First-principles data

Q: What does GGA-PBEsol give for Cd2SrBa (R3m) (remark: without LO-TO splitting)?
A: The ω_max(Γ) is 132 cm⁻¹.

Task: estimate the GGA-PBEsol result for Co3Fe2V3 (Pm) (at the lattice parameters of Mn3Fe2Co3).
Answer: net magnetization 0.00 μB per atom

Q: What does GGA-PBEsol give for Y2InGa2As5 (I4mm)?
A: The volume is 21.8 Å^3/atom.

Q: What does GGA-PBEsol give for ZnIr3Mn2 (P4/mmm) (remark: not the ground state)?
A: The net magnetization is 0.23 μB per atom.

Q: What does r²SCAN give for Ga3PAs2 (I-4m2) (on the lattice of In3PAs2)?
A: The incompressibility is 20 GPa.

Q: What does GGA-PBEsol give for Cu5Co9 (Amm2) ((001)-plane biaxial strain: +2.4%) (remark: doubtful)?
A: The energy relative to the unstrained structure is 13.29 meV atom⁻¹.

Task: estimate the r²SCAN result for Na2SnSeTe (P21/m).
Answer: electron effective mass m* 0.30 m0

Q: What does rev-vdW-DF2 give for PbO (plumbous oxide) (P63mc)?
A: The volume is 19.7 Å^3/atom.
In experiments on PbO (P4/nmm), the volume is 19.83 Å³/atom (295 K, diffraction).

Task: estimate the PBEsol+SOC result for NiVSi (P-62m) (remark: not the ground state).
Answer: net magnetization 0.30 μB per atom

Task: estimate the rev-vdW-DF2 result for In3Ag2Co2Sb3 (P3m1).
Answer: volume 22.1 Å^3/atom

Task: estimate the SCAN result for GaCdMn4C2 (P-6m2) (at the lattice parameters of Mn4ZnGaC2).
Answer: N(E) within ~0.2 eV of EF 0.347 states/eV per atom, spin polarisation near the Fermi level -37.13 % and largest single-site spin moment (m_max) 2.689 Bohr magnetons

Task: estimate the vdW-DF-cx result for Ag3BiSe4 (I-42m).
Answer: N(E) within ~0.2 eV of EF 0.650 states/eV per atom